Computed values

compound & symmetry & system & functional & remark & result & experiment \\
\hline
MoWNb (100) surface & Fmm2, #42 & 6.3 Å film & DFT-PBEsol & - & work function 4.01 eV & - \\
AlIn$_{2}$As$_{2}$Sb & Imm2, #44 & - & DFT-PBE & - & volume 29.5 Å³/atom & - \\
GaInS$_{3}$ & Cm, #8 & - & DFT-PBEsol & - & calculated band gap 0.67 eV & GaInS3 (P61): band gap = 2.73 eV (imaging spectroscopic ellipsometry) \\
lanthanum dicarbide & - & thin film exposing the (001) face, about 13 Å thick & PBEsol+D3 & - & density of states within about 0.2 eV of the Fermi level 0.343 states/eV per atom & - \\
SnSi$_{3}$Ge$_{4}$ & R3m, #160 & point defect As$_{Ge}$ (site 2 of 4), 6.25% As & DFT-PBE & doubtful & density of states within about 0.4 eV of the Fermi level 0.140 states/eV per atom & - \\
Zr$_{2}$Hf$_{3}$S$_{10}$ & C2/m, #12 & two-dimensional structure, 1 layer & PBE+D3(BJ) & - & calculated smallest direct gap 1.163 eV & - \\
CdMgSTe (11$\bar{2}$0) surface & R3m, #160 & 4.3 Å film & RPBE+D3 & - & electron affinity 3.24 eV & - \\
Ta$_{3}$GeSi$_{5}$ & C2, #5 & - & DFT-PBE & - & density of states within about 0.4 eV of the Fermi level 0.308 states/eV per atom & - \\
GaAl$_{3}$O$_{6}$ & Cm, #8 & - & DFT-PBE & doubtful: it includes the strain energy of another functional's geometry & formation energy -2.63 eV/atom & - \\
Ba2ZrRuO6 & Fm-3m & - & LAK & doubtful: it includes the strain energy of another functional's geometry & formation energy -2.87 eV/atom & - \\
Ni$_{8}$PdPtCoFe & Pm, #6 & - & PET-OMat-S (machine-learned potential) & - & bulk modulus 183 GPa & - \\
InSbSeTe$_{2}$ & R3m, #160 & two-dimensional structure, 1 layer & vdW-DF-C09 & - & formation energy -0.19 eV/atom & - \\
Li2Mg & Cmcm & (100) surface, 12.2 Å film & DFT-PBE & - & surface energy 0.60 J/m2 & - \\
ordered Zr$_2$In$_{0.5}$Ga$_{0.5}$ & P$\bar{6}$m2 & - & DFT-PBE & - & density of states within about 0.4 eV of the Fermi level 0.958 states/eV per atom & - \\
Sn$_{2}$Li$_{7}$ & Cmmm, #65 & neutral point defect V$_{Sn}$ (next to 14 Li), 36-atom cell, Li-rich & DFT-PBEsol & - & formation energy 0.81 eV & - \\
ScGe$_{2}$SbS$_{5}$ & P3m1, #156 & - & MS2 & - & mean electron effective mass 0.76 m_e & - \\
W3MoS7Se & P3m1 & neutral S vacancy (site 4 of 7), 48-atom cell, from the pure elements & MACE-MPA-0 (machine-learned potential) & doubtful: it includes the strain energy of another functional's geometry & formation energy 2.83 eV & - \\
CrB-type vanadium monoboride (001) surface & - & 7.4 Å film & DFT-PBE & - & surface energy 3.85 J/m2 & - \\
InGaAl2O6 & Cm & neutral In-on-Al antisite (6-fold site), 30-atom cell & DFT-PBE & - & calculated widest gap near the Fermi level 2.554 eV; calculated gap between filled and empty levels 2.554 eV & - \\
PdNiSi & P-62m & - & DFT-r2SCAN & - & volume 12.5 Å³/atom & - \\
wurtzite CuI & P63mc & (10-10) surface, 3.6 Å film & DFT-PBEsol & - & mean distance to the nearest neighbour 2.503 Å; distance between the film's outermost nuclei 1.730 Å; shortest distance between two atoms 2.503 Å & - \\
CuNi$_{3}$Co$_{2}$ & Cm, #8 & - & DFT-PBE & - & calculated band gap 0.00 eV & - \\
TiTa2NbCo8 & P3m1 & - & MACE-MPA-0 (machine-learned potential) & - & shear modulus (Hill average) 64.50 GPa; Young's modulus (Hill average) 175.3 GPa; elastic constant C11 319.3 GPa; elastic constant C12 167.2 GPa; elastic constant C13 152.2 GPa; elastic constant C33 286.0 GPa & - \\
GeSiO$_{4}$ (100) surface & Pmn2$_{1}$, #31 & 8.3 Å film & DFT-r2SCAN & - & electron affinity 5.50 eV & - \\